[r2SCAN] calcite-type magnesium carbonate (remark: without LO-TO splitting): highest zone-center phonon frequency = 1458 cm-1; vs experiment: highest zone-centre phonon = 1446 cm⁻¹ (single crystal, Raman)
[PET-MAD-S 1.6 (machine-learned potential)] YSc4N5 [Immm] (remark: without LO-TO splitting): highest zone-center phonon frequency = 643 cm-1
[LDA] AlSb [R-3m], at 8 GPa (remark: without LO-TO splitting): highest zone-center phonon frequency = 232 cm-1; vs experiment: AlSb (F-43m) at ambient pressure: highest zone-centre phonon = 319 cm⁻¹ (infrared reststrahlen reflectivity)
[PBEsol] NiSc [Pm-3m], +3% biaxial strain in the (001) plane (remark: without LO-TO splitting): highest zone-center phonon frequency = 190 cm-1
[PBE] ZrAgZnC2 [I-4m2], at 6 GPa (remark: without LO-TO splitting): highest zone-center phonon frequency = 663 cm-1
[PBEsol] EuGaO3 [C2/m] (remark: without LO-TO splitting): highest zone-center phonon frequency = 624 cm-1
[rigid-ion Morse (force field)] SrAl2TiO6 [I-42m] (remark: doubtful: it relaxed to a cell whose proportions differ from the given one's by over 8%; without LO-TO splitting): highest zone-center phonon frequency = 877 cm-1
[PET-OMat-S (machine-learned potential)] CrFe3O6 [R3] (remark: without LO-TO splitting): highest zone-center phonon frequency = 638 cm-1
[LDA] ordered Al0.75In0.25N [Pm-3m], under an applied pressure of 6 GPa (remark: without LO-TO splitting): highest zone-center phonon frequency = 781 cm-1
[MACE-MPA-0 (machine-learned potential)] ε-dititanium nitride [P42/mnm], [100] axis strained by +3%, remaining dimensions unchanged (remark: without LO-TO splitting): highest zone-center phonon frequency = 539 cm-1
[PBE] LuBiAl2O6 [P4/mmm] (remark: without LO-TO splitting): highest zone-center phonon frequency = 777 cm-1
[MACE-MPA-0 (machine-learned potential)] CoPtSSe [P-6m2] (remark: not the ground state; without LO-TO splitting): highest zone-center phonon frequency = 210 cm-1